DFT results

tetragonal TiCr₂Ag₉ in P4/mmm; GGA-PBEsol; formation energy: 0.3 eV/atom
orthorhombic FePt₅ in Cmmm, spins alternating (010) planes; N12; density of states within about 0.4 eV of the Fermi level: 1.120 states/eV per atom; largest spin moment on one atom: 3.057 μB
NaNi2BiF8 in I422; PBE+U; largest spin moment on one atom: 1.840 μB
CsCl-type TiAu, at 7.5 GPa; r²SCAN; lattice constant a: 3.209 Å; density: 12.30 g/cm³; mean distance to the nearest neighbour: 2.780 Å; shortest distance from Ti to its first shell of neighbours: 2.780 Å; longest distance from Ti to its first shell of neighbours: 2.780 Å; change in volume: -4.461 % [experiment: TiAu (Pm-3m) at ambient pressure: a = 3.254 Å (diffraction)]
orthorhombic Al₂NP in Pmma; TASK (remark: doubtful: the cells may differ in a second way, such as a distortion that only some of them made, so their differences needn't come from the stated change); hole mass (harmonic mean over directions): 0.313 m_e
tetragonal SrNbNO₂ in P4/mmm; LDA; volume: 13 Å³/atom
cubic Sr₃MgO in Pm-3m; HSE; density of states within about 0.2 eV of the Fermi level: 0.516 states/eV per atom
trigonal NiCuAl₄ in P3m1, -1% biaxial strain in the (10-10) plane; EAM (force field); volume: 15 Å³/atom
orthorhombic Sr₂SnSb₂ in Cmc2₁; r²SCAN; lowest optical phonon at the zone centre (negative if imaginary): 39.62 cm⁻¹
tetragonal Nb₂Co₂GaP in I-42d; MACE-MPA-0 (machine-learned potential); elastic constant C44: 46.77 GPa; Poisson's ratio (Hill average): 0.359; longitudinal speed of sound in a polycrystal: 5.662 km/s; transverse speed of sound in a polycrystal: 2.656 km/s; elastic Debye temperature: 359.4 K
NbRu8 in I4/mmm; PET-MAD-S 1.6 (machine-learned potential); volume: 14 Å³/atom
TaNbNi3 in P4mm; r²SCAN+rVV10 (remark: doubtful: it includes the strain energy of another functional's geometry); formation energy: -0.2 eV/atom
Y3PdCd2 in P4/mmm; MS2; density of states within about 0.2 eV of the Fermi level: 0.737 states/eV per atom
orthorhombic CrSi₂ in Fddd; SevenNet-0 (machine-learned potential); shear modulus (Hill average): 64.47 GPa; Young's modulus (Hill average): 173.5 GPa; Poisson's ratio (Hill average): 0.345; longitudinal speed of sound in a polycrystal: 7.375 km/s; transverse speed of sound in a polycrystal: 3.584 km/s; elastic Debye temperature: 524.7 K [experiment: CrSi2 (P6222): shear modulus 147 GPa, Young's modulus 347 GPa, Poisson's ratio 0.18, Debye temperature 793 K (single crystal, from elastic constants, from the single-crystal elastic constants of Nakamura)]
monoclinic Ca₂CuGe₂ in C2/m; r²SCAN; formation energy: -0.6 eV/atom
tetragonal WO₃ in P-42₁m, -1.6% uniaxial strain along [001]; optB88-vdW (remark: doubtful); electron effective mass: 0.39 m_e [experiment: unstrained WO3 (P21/c): electron mass 0.9 m_e (298 K, approximate value)]
La3Au2 in R-3c; WC (remark: doubtful: it includes the strain energy of another functional's geometry); energy relative to the I4/mmm structure: 78.04 meV/atom
monoclinic ZrTiSe₄ in P2/m; r²SCAN+rVV10; lattice constant a: 6.122 Å; lattice constant b: 3.679 Å; lattice constant c: 6.375 Å; density: 5.262 g/cm³; mean distance to the nearest neighbour: 2.595 Å; β of the conventional cell: 90.05 °
trigonal TaPt₃S₃Se₅ in P3m1; rVV10; formation energy: -0.5 eV/atom
2H delafossite CuCrO₂, -1.5% biaxial strain in the (0001) plane; GGA-PBEsol; volume: 11 Å³/atom [experiment: unstrained CuCrO2 (P63/mmc): volume 10.92 Å³/atom (diffraction)]
orthorhombic Cd₅S₃Se₂ in Immm; vdW-DF-cx; density of states within about 0.2 eV of the Fermi level: 0.198 states/eV per atom
monoclinic Sb₂STe₂ in P2/m, +2% uniaxial strain along [010], other dimensions held; B3PW91; computed smallest direct gap: 1.013 eV; median energy of the optical transitions: 2.655 eV
N3I in Cmc21, at 4 GPa; LDA; electron effective mass: 2.10 m_e
tetragonal CrNi₇ in P4/mmm; PET-OMat-S (machine-learned potential); bulk modulus: 191 GPa